Ca8AuBi5 in I-4 was studied in HSE12s, where its calculated largest eigenvalue gap in the neighborhood of the Fermi level equals 0.946 eV and its calculated gap between the highest occupied and lowest unoccupied levels equals 0.946 eV.
The (0 1 0) surface of CdHg4S2Se3 in Imm2 (8.5 Å slab) was studied in HSE06 (remark: doubtful: it includes the strain energy of another functional's geometry), where its surface energy per unit area equals 0.19 J/m^2.
Within evGW0@PBEsol, W3MoS6Se2 in Imm2 is found to have a calculated largest eigenvalue gap in the neighborhood of the Fermi level of 1.247 eV and a calculated gap between the highest occupied and lowest unoccupied levels of 1.247 eV.
Al5InAs6 in P31m was studied in HSE06, where its cell volume per atom equals 23.7 Å³/atom.
The (0 1 0) surface of Pd2In in Pnma (4.2 Å slab) was studied in MS-B86bl (remark: doubtful: it includes the strain energy of another functional's geometry), where its surface energy per unit area equals 1.27 J/m^2.
Within WC, Y8Bi2TeS5 in Immm is found to have a N(E) within ~0.4 eV of EF of 0.418 states/eV per atom.
Within r2SCAN, Ga5N3Se2S in Pmm2 is found to have a cell volume per atom of 15.8 Å³/atom.
Palladium incorporated on the silver sublattice in AgAl7 in Fm-3m (site fraction 1/4) was studied in r2SCAN+SOC, where its energy of substitution equals -1.76 eV.
Within PBEsol, La3Pt3Ni in Imm2 is found to have a K0 of 98 GPa.
The (100) surface of FePtNi2 in I4/mmm (7.3 Å film) was studied in BEEF-vdW (remark: doubtful: it includes the strain energy of another functional's geometry), where its surface energy per unit area equals 2.09 J/m^2.
Within r2SCAN, the (1 1 0) surface of Fe5AlSi4 in P4/mmm (7.8 Å slab) is found to have a N(E) within ~0.2 eV of EF of 0.743 states/eV per atom.
Within PBEsol, MgYZn2In in F222 is found to have a N(E) within ~0.4 eV of EF of 0.468 states/eV per atom.
Within PBEsol+D3(BJ), cadmium incorporated on the bismuth sublattice in Cs3Bi2Cl9 in P321 (site fraction 1/4) (remark: doubtful: the moment doesn't fit the electron count, so bands are partly filled on this k-mesh) is found to have a calculated largest eigenvalue gap in the neighborhood of the Fermi level of 2.992 eV and a calculated gap between the highest occupied and lowest unoccupied levels of 0.000 eV. As measured, Cs3Bi2Cl9 (Pnma) has an optical gap of 3.28 eV (the energy of the exciton peak, at room temperature, by spectroscopic ellipsometry, on a single crystal).
The (10-10) surface of Hf2TiAl3 in P63/mmc (4.6 Å slab) was studied in HLE17, where its calculated band gap Eg equals 0.00 eV.
Within BEEF-vdW, GeTe2 in I-42d (remark: doubtful: it includes the strain energy of another functional's geometry) is found to have a ΔHf of 0.02 eV per atom.
Within mBEEF, cerium incorporated on the lanthanum sublattice in SrLaIr in P3m1 (site fraction 1/9) is found to have a N(E) within ~0.4 eV of EF of 0.923 states/eV per atom.
The (1 0 0) surface of Ag4Al5 in I4/mmm (17.1 Å slab) was studied in PBEsol, where its surface energy per unit area equals 1.00 J/m^2.
K2NiF4-type Cs2AgF4 in I4/mmm was studied in optPBE-vdW (remark: doubtful: it includes the strain energy of another functional's geometry), where its ΔHf equals -2.28 eV per atom.
Within PBEsol, a neutral copper antisite on the arsenic site in CuGeAsSe in R3m (cell size N_atoms = 28) is found to have a N(E) within ~0.4 eV of EF of 0.251 states/eV per atom.
Tantalum incorporated on the zirconium sublattice in ScZrP2 in R-3m (site fraction 1/7) was studied in r2SCAN+SOC (remark: doubtful: it includes the strain energy of another functional's geometry), where its energy of substitution equals 2.02 eV.
Within r2SCAN+D3(BJ), selenium incorporated on the sulfur sublattice (site 2 of 3) in Sr2SiS4 in P21/m (site fraction 1/16) is found to have an energy of substitution of 0.46 eV.
The (0 0 1) surface of NaIBr3 in P-1 (16.1 Å slab) was studied in PBEsol, where its surface energy per unit area equals 0.05 J/m^2.
Ti4GaSn in P-6m2 was studied in LDA, where its N(E) within ~0.4 eV of EF equals 1.046 states/eV per atom.
Within MS-B86bl, LaScZrPt2 in F222 is found to have a cell volume per atom of 23.1 Å³/atom.
The (1 0 0) surface of Pb2CdS3 in Immm (6.0 Å slab) was studied in TPSS, where its work function equals 4.38 eV.
PdAu5Cu8 in Cmmm was studied in LDA (remark: doubtful: it includes the strain energy of another functional's geometry), where its ΔHf equals 0.00 eV per atom.
Within PBEsol, Cu4SiGeTe6 in Cm is found to have a ΔHf of -0.05 eV per atom.
Within MACE-MPA-0 (machine-learned potential), Sc3HfTiN4 in C2/m is found to have a cell volume per atom of 12.5 Å³/atom.
Ba4ZnCuH12 in Cmmm was studied in revTPSS, where its N(E) within ~0.4 eV of EF equals 0.134 states/eV per atom.
A (10-10) slab of HfRhAs (thickness t ≈ 11 Å (ordered-cell indices), Cr substitution at the outermost Hf sites) was studied in HSE06, where its N(E) within ~0.2 eV of EF equals 0.352 states/eV per atom, its spin polarization P close to the Fermi level equals -1.44 % and its largest atomic spin magnetic moment equals 3.711 μB.
Sr2HfTe4 in Pbam was studied in PBEsol, where its cell volume per atom equals 33.7 Å³/atom.
Within HSE06+BSE, AsPN2F4 in Cm is found to have a binding energy of the lowest Q = 0 exciton of 2.175 eV, a lowest bright exciton energy of 4.421 eV and a n_BSE(589 nm) of 1.682.